Computed values

Q: What does r2SCAN give for V2Co3Pt (Cmmm)?
A: The average volume per atom is 11.8 Å³/atom.

Q: What does r2SCAN give for Sr2CaPdAl3Ge2 (Amm2)?
A: The average volume per atom is 22.2 Å³/atom.

Q: What does PBEsol give for AuAg3 (Cmcm)?
A: The average volume per atom is 16.8 Å³/atom.

Q: What does r2SCAN give for HoCuAs2 (P4/nmm)?
A: The average volume per atom is 18.5 Å³/atom.
Measurements on it find a volume of 18.34 Å³/atom (diffraction).

Q: What does PET-MAD-S 1.6 (machine-learned potential) give for Ag4Au5Cu6 (R3)?
A: The average volume per atom is 16.4 Å³/atom.

Task: estimate the r2SCAN+SOC result for PdAu12In6 (R-3).
Answer: average volume per atom 19.2 Å³/atom

Q: What does r2SCAN give for vanadium trioxide (C2/m)?
A: The average volume per atom is 9.5 Å³/atom.
When V2O3 (R-3c) is measured, the volume is 9.91 Å³/atom (diffraction).

Q: What does HSE06 give for Cs2CdNiF6 (Fm-3m) (remark: not the ground state)?
A: The average volume per atom is 16.4 Å³/atom.

Q: What does HSE06 give for Cs4PbGe3Sb4 (Cm)?
A: The average volume per atom is 38.2 Å³/atom.

Task: estimate the r2SCAN result for SrIn2P2 (R-3m).
Answer: average volume per atom 26.4 Å³/atom
Experiment gives SrIn2P2 (P63/mmc) a volume of 25.86 Å³/atom (90 K, diffraction).

Task: estimate the MEAM (force field) result for FePd8 (I4/mmm).
Answer: average volume per atom 14.5 Å³/atom

Task: estimate the SevenNet-0 (machine-learned potential) result for Os2SiGe (P2_1).
Answer: average volume per atom 14.3 Å³/atom

Task: estimate the PBEsol result for Pt2Ni3Si2 (C2/m).
Answer: average volume per atom 12.2 Å³/atom

Task: estimate the r2SCAN result for Na2Li2V4SeS7 (Cm).
Answer: average volume per atom 15.7 Å³/atom

Q: What does LDA give for Y10CdAg (I4/mmm)?
A: The average volume per atom is 27.4 Å³/atom.

Q: What does r2SCAN give for Sc2Se2Te (Immm)?
A: The average volume per atom is 27.0 Å³/atom.

Task: estimate the PBEsol result for CaCu2Zn2 (I4/mmm).
Answer: average volume per atom 17.0 Å³/atom

Q: What does PBEsol give for Hf6Sb2As (P-62m)?
A: The average volume per atom is 20.4 Å³/atom.

Q: What does r2SCAN give for Mg3Hg2Se5 (I-4m2)?
A: The average volume per atom is 27.6 Å³/atom.

Task: estimate the SevenNet-0 (machine-learned potential) result for Mg2HgSe2Te (Cmc2_1).
Answer: average volume per atom 30.2 Å³/atom

Task: estimate the HSE06 result for Cs2AgCuBr6 (I4/mmm).
Answer: average volume per atom 34.1 Å³/atom

Task: estimate the r2SCAN result for zinc-blende InSb (F-43m).
Answer: average volume per atom 35.3 Å³/atom
Experimentally, InSb (F-43m) has a volume of 34.12 Å³/atom (diffraction).

Task: estimate the MACE-MPA-0 (machine-learned potential) result for Pt2NiGe4 (R-3m).
Answer: average volume per atom 16.9 Å³/atom

Task: estimate the PET-OMat-S (machine-learned potential) result for Zr2VC (P6_3/mmc).
Answer: average volume per atom 16.3 Å³/atom